Computed values

wurtzite GaAs in P63mc, +1.5% biaxial strain in the (11-20) plane by DFT (LDA) (remark: without LO-TO splitting) => highest Γ-point phonon frequency 265 cm^-1 [observed: GaAs (P63mc): highest zone-centre phonon 267 cm⁻¹ (nanostructure, Raman scattering at room temperature)]
ordered LiIn0.5Ga0.5O2 in I-4, No. 82, at 6 GPa by DFT (r2SCAN) => V/N 11 Å³ per atom
barium iridium antimonide (BaIr2Sb2) in I4/mmm, No. 139 by PET-OMat-S (machine-learned potential) => G_Hill 22.52 GPa, Hill-averaged Young's modulus 59.91 GPa, second-order elastic constant C11 113.9 GPa, second-order elastic constant C12 65.04 GPa, second-order elastic constant C13 51.62 GPa, second-order elastic constant C33 49.66 GPa
BaPbBO3Br in P3, No. 143, +2.4% biaxial strain in the (0001) plane, other dimensions held by DFT-PBEsol => static ε_r 10
rubidium tantalum oxide (RbTaO3) in R-3, No. 148, on the lattice of KTaO3 by DFT (LDA) => theoretical minimum vertical band gap 4.307 eV
Sc4AsSe3 in Cmmm, No. 65, +3% biaxial strain in the (001) plane by vdW-DF2 => DOS within ~0.2 eV of E_F 0.655 states/eV per atom, strain-induced change in total energy 14.63 meV per atom, ⟨σ_∥⟩ (tension positive) 3.519 GPa
BaNiPF in P4/nmm, No. 129 by DFT (r2SCAN) => theoretical energy band gap 0.0 eV
PdCuNiSn2 intermetallic in P3m1, No. 156 by SevenNet-0 (machine-learned potential) => E_form -0.2 eV atom⁻¹
Zr3Mg2 intermetallic in R-3m, No. 166 by MACE-MPA-0 (machine-learned potential) => V/N 22 Å³ per atom
ordered CsK0.5Rb0.5PtC2 in Cm, No. 8, -1% biaxial strain in the (010) plane by PET-OMat-S (machine-learned potential) => lowest zone-centre optic mode frequency (negative when imaginary) 27.21 cm^-1
indium sulfide (InS) in Pnnm, No. 58, +1% biaxial strain in the (100) plane by DFT (r2SCAN) (remark: without LO-TO splitting) => highest Γ-point phonon frequency 333 cm^-1 [observed: unstrained InS (Pnnm): highest zone-centre phonon 317.6 cm⁻¹ (single crystal, 300 K, Raman scattering)]
ZrGeO4 in I41/a, No. 88, +3% biaxial strain in the (001) plane by CHGNet 0.3.0 (machine-learned potential) => strain-induced change in total energy 21.08 meV per atom, ⟨σ_∥⟩ (tension positive) 9.739 GPa
Cu2HgSnSe2Te2 in C2, No. 5 by r2SCAN+SOC => theoretical energy band gap 0.0 eV
In2Au2Ag intermetallic in P-3m1, No. 164 by DFT (LDA) (remark: doubtful: it includes the strain energy of another functional's geometry) => E_form -0.2 eV atom⁻¹
In3GaPSb3 in R3m by DFT (LDA) => E_form -0.1 eV atom⁻¹
calcium magnesium thallium bromide (CaMgTl2Br6) in R-3, No. 148 by DFT (LDA) => reciprocal of the direction-averaged inverse hole effective mass 3.755 mₑ
Y2AsTe in R3m, No. 160 by r2SCAN+SOC => V/N 27 Å³ per atom
silver zinc aluminum telluride (AgZn2AlTe4) in I-42m, No. 121 by mTASK => theoretical minimum vertical band gap 2.425 eV
Al4Pt2GaSi in P-6m2 by hybrid DFT (HSE06) => theoretical energy band gap 0.0 eV
Y3SiC in Pm-3m by MACE-MPA-0 (machine-learned potential) => E_form -0.5 eV atom⁻¹
ordered Zr0.5Ti0.5Te2 in C2/m, No. 12 by LDA (VWN) => DOS within ~0.2 eV of E_F 0.413 states/eV per atom
beta-ZrSi by r2SCAN+SOC (remark: doubtful) => mean carrier speed at the Fermi energy 4.951 10⁵ m/s
ordered Sn0.2Si0.3Ge0.5 in R3m, No. 160, +2.25% shear strain between [0001] and [1-100] by rev-vdW-DF2 => strain-induced change in total energy 1.381 meV per atom, shear component of the stress tensor 0.783 GPa
L12 TiPd3 in Pm-3m, No. 221 by SevenNet-l3i5 (machine-learned potential) (remark: without LO-TO splitting) => highest Γ-point phonon frequency 213 cm^-1